Simulation summary

monoclinic HfZr₂TiO₈ (hafnium zirconium titanium oxide) in Cm, No. 8, P = 12 GPa by PBE => harmonic mean of the directional hole effective masses 2.646 m_e
rhombohedral B6 N5 P1 in R3, No. 146, biaxially strained by -3.6% in the (0001) plane by revPBE => harmonic mean of the directional hole effective masses 0.750 m_e
B2 NiMn in Pm3̄m, No. 221 by PBEsol => volume per atom 11.8 Å³/atom; vs experiment: volume = 13.23 Å³/atom (diffraction)
cubic Cd₃HgO₄ (cadmium mercury oxide) in Pm3̄m, No. 221 by PBE => enthalpy of formation -0.79 eV/atom
monoclinic Ge1 O4 Si1 in C2, No. 5, -1.5% axial strain in the [100] direction by PBE (remark: doubtful) => harmonic mean of the directional hole effective masses 4.468 m_e
orthorhombic Mg-Hg-Cu compound MgHgCu in Imma, No. 74 by PBEsol (remark: doubtful: it includes the strain energy of another functional's geometry) => enthalpy of formation -0.09 eV/atom
monoclinic Mo3 S6 Se2 W1 in Pm, No. 6, +0.5% axial strain in the [010] direction by r2SCAN+D3(BJ) => volume per atom 18.6 Å³/atom
cubic TlAlO₂ (thallium aluminum oxide) in Fd3̄m, No. 227 by PBEsol => calculated lowest direct band-gap energy E_dir 2.328 eV
monoclinic Ge3 N8 Si2 Sn1 in Pm, No. 6, uniaxially strained by +2.4% along [100], zero transverse strain by PBEsol (remark: doubtful) => harmonic mean of the directional hole effective masses 1.655 m_e, E_strained − E_unstrained 5.772 meV atom⁻¹
orthorhombic Ca₂ZrTiO₆ (calcium zirconium titanium oxide) in Pmm2, No. 25 by LDA (remark: doubtful) => harmonic mean of the directional hole effective masses 1.706 m_e
monoclinic MgZn₂O₃ (magnesium zinc oxide) in Cm, No. 8, Cm-type order, 50% pairs of dissimilar atoms by PBEsol+U => calculated lowest direct band-gap energy E_dir 1.995 eV; vs experiment: MgZn2O3 (alloy, P63mc): band gap = 3.99 eV (film, optical transmission)
NaBiSn2O6 in R3, at 4 GPa by HSEsol => calculated lowest direct band-gap energy E_dir 4.328 eV